Computed values

crystal; symmetry; case; lab value; method; CBM depth below vacuum [eV]
beta-Ga2O3; C2/m; (100) surface, 18.2 Å film; electron affinity = 4 eV (single crystal, (100) face, photoemission spectroscopy); DFT (PBEsol); 5.2
BiSbSe3; Cc; (010) surface, 7.5 Å film; -; HSE06@PBE; 3.9
rock-salt AgCl; Fm-3m; (110) surface, 9.6 Å film; AgCl (Fm-3m): electron affinity = 3 eV; DFT (PBE); 4.5
Nb3N5 (001) surface; Cmcm, orthorhombic; 5.2-Å-thick slab; -; DFT (PBE); 4.9
Hf2SSe2Te; Pm, monoclinic; atomically thin sheet, 1-layer; -; r2SCAN+D3(BJ); 4.8
In3NAs2 (100) surface; Imm2, orthorhombic; 6.0-Å-thick slab; -; HSE03; 4.2
antifluorite Na2S; Fm-3m; (111) surface, 15.1 Å film; -; r2SCAN meta-GGA; 1.2
hexagonal GeO2 (0001) surface; -; 7.6-Å-thick slab; -; DFT (PBEsol); 5.6
alpha-quartz-type BeF2 (0001) surface; -; 7.0-Å-thick slab; -; DFT (PBEsol); 2.6
ordered Sn0.5Si0.5O2 (100) surface; P-42_1m, tetragonal; 8.9-Å-thick slab; -; DFT (PBEsol); 5.7
NaH (001) surface; Fm-3m, cubic; 16.8-Å-thick slab; -; HSE06@PBE; 0.8
SiGe; Amm2; (010) surface, 9.9 Å film, hydrogen-capped; -; r2SCAN meta-GGA; 3.4